Simulation summary

When Pb5S4Se (R-3m) is calculated with DFT (LDA), the lowest optical phonon at the zone centre (negative if imaginary) is 34.59 cm⁻¹. We ran DFT (r2SCAN) on NaF$_{2}$H (P6$_{3}$/mmc) and found that its volume is 11.6 Å³ per atom. In the lab, NaF2H (R-3m) shows a volume of 11.98 Å³/atom (diffraction). We ran DFT-PBEsol on K2NiF4-type Ca2SiO4 (I4/mmm) (remark: without LO-TO splitting) and found that its highest zone-center phonon is 739 cm⁻¹. When RuPSe (P2$_{1}$/c) (+0.75% equibiaxial strain in (001)) is calculated with MN12-SX, the calculated smallest direct gap is 1.565 eV. When Cd2ZnSeTe2 (Imm2) is calculated with Stillinger-Weber (force field), the shear modulus (Hill average) is 23.45 GPa, the Young's modulus (Hill average) is 60.94 GPa, the Poisson's ratio (Hill average) is 0.299, the longitudinal speed of sound in a polycrystal is 3.765 km/s, the transverse speed of sound in a polycrystal is 2.015 km/s and the elastic Debye temperature is 215.8 K. We ran r2SCAN+SOC on Mo$_{3}$Nb$_{2}$Ti (P4/mmm) and found that its volume is 16.4 Å³ per atom. When Y6AlGaN2 (Fm-3m) is calculated with HISS, the density of states within about 0.2 eV of the Fermi level is 0.348 states/eV per atom. When AlGeP (P3m1) is calculated with PBEsol0, the volume is 21.0 Å³ per atom. We ran vdW-DF-cx on Mo$_{3}$NbHf (R3m) (constrained to the TaNbMo$_{3}$ lattice) and found that its calculated band gap is 0.00 eV. We ran DFT (r2SCAN) on ZrTiGe2O8 (C222) (remark: without LO-TO splitting) and found that its highest zone-center phonon is 843 cm⁻¹. When NbMoAl (Imma) is calculated with DFT-PBEsol, the density of states within about 0.2 eV of the Fermi level is 0.709 states/eV per atom, the shear modulus (Hill average) is 80.96 GPa, the Young's modulus (Hill average) is 212.9 GPa, the Drude plasma energy (mean over directions) is 3.583 eV, the resistivity times mean free path, ρλ (mean over directions) is 14.97 10⁻¹⁶ Ω m² and the Poisson's ratio (Hill average) is 0.315. We ran hybrid DFT (HSE06) on InAg$_{2}$F$_{5}$ (Immm) and found that its calculated band gap is 2.80 eV. When Al$_{2}$Ca$_{2}$Se$_{5}$ (P-3m1) is calculated with DFT (LDA) (remark: without LO-TO splitting), the highest zone-center phonon is 474 cm⁻¹. We ran hybrid DFT (HSE06) on AgBSe$_{2}$ (Cc) (P = 4 GPa) and found that its calculated band gap is 1.33 eV. We ran r2SCAN+D3(BJ)-ATM on Cs₂Na₂OIBr (I4mm) and found that its volume is 31.9 Å³ per atom. We ran hybrid DFT (HSE06) on PtSiO$_{3}$ (C2/m) (remark: doubtful) and found that its hole mass (harmonic mean over directions) is 2.689 m_e. We ran EAM (force field) on B20 PtAl (P213) (+1.6% biaxial strain in the (111) plane) and found that its volume is 15.4 Å³ per atom. When InZnAgSe$_{3}$ (Cm) (constrained to the AgCdInSe$_{3}$ lattice) is calculated with DFT (r2SCAN), the calculated band gap is 0.23 eV. We ran DFT-PBEsol on rocksalt CaO and found that its volume is 13.6 Å³ per atom. Measurements on it find a volume of 13.91 Å³/atom (diffraction). When Ag$_{6}$IrSc (Fm-3m) is calculated with PET-MAD-S 1.6 (machine-learned potential), the shear modulus (Hill average) is 37.37 GPa, the Young's modulus (Hill average) is 101.8 GPa, the elastic constant C11 is 143.6 GPa, the elastic constant C12 is 111.5 GPa, the elastic constant C44 is 65.10 GPa and the Poisson's ratio (Hill average) is 0.361. We ran GFN1-xTB (tight binding) on rhombohedral Bi$_{2}$Te$_{3}$ (R-3m) (-2.4% strain applied along the [1-100] axis) and found that its lowest optical phonon at the zone centre (negative if imaginary) is 44.75 cm⁻¹. When TlPF$_{6}$ (R-3) (constrained to the TlAsF$_{6}$ lattice) is calculated with MS-B86bl (remark: doubtful), the calculated band gap is 6.53 eV. When TaNbZr$_{2}$N$_{4}$ (Pmm2) is calculated with r2SCAN+rVV10, the formation energy is -1.63 eV per atom. When IrBa$_{2}$H$_{5}$ (I4mm) is calculated with DFT (LDA), the formation energy is -0.80 eV per atom. We ran DFT (r2SCAN) on AlGa$_{2}$N$_{2}$As (P3m1) (P = 4 GPa) and found that its lowest optical phonon at the zone centre (negative if imaginary) is 44.47 cm⁻¹. We ran MACE-MPA-0 (machine-learned potential) on ordered Mg$_{0.5}$Cd$_{0.5}$Se (R3m) and found that its lowest optical phonon at the zone centre (negative if imaginary) is 28.50 cm⁻¹. We ran r2SCAN50 on PbGe$_{8}$Si$_{3}$ (P3m1) (P = 1 GPa) and found that its calculated smallest direct gap is 1.701 eV. When Mg$_{4}$SSe$_{2}$Te (P-4m2) is calculated with DFT (r2SCAN), the volume is 26.9 Å³ per atom. We ran OFR2 on InCrHf$_{2}$ (P4/mmm) (+1.6% strain applied along the [100] axis) and found that its density of states within about 0.2 eV of the Fermi level is 0.652 states/eV per atom, its mean Fermi velocity is 3.228 10⁵ m/s, its energy relative to the unstrained cell is 1.736 meV/atom and its uniaxial stress, positive in tension is 2.079 GPa. We ran DFT (r2SCAN) on Zn$_{2}$SiGePAs$_{3}$ (P1) and found that its volume is 21.3 Å³ per atom. We ran PET-OMat-S (machine-learned potential) on SnCu$_{2}$La$_{2}$ (Cmmm) and found that its lowest optical phonon at the zone centre (negative if imaginary) is 62.78 cm⁻¹. We ran MACE-MPA-0 (machine-learned potential) on Cd$_{2}$Pb$_{4}$SeS$_{3}$Te$_{2}$ (Cm) and found that its volume is 28.1 Å³ per atom.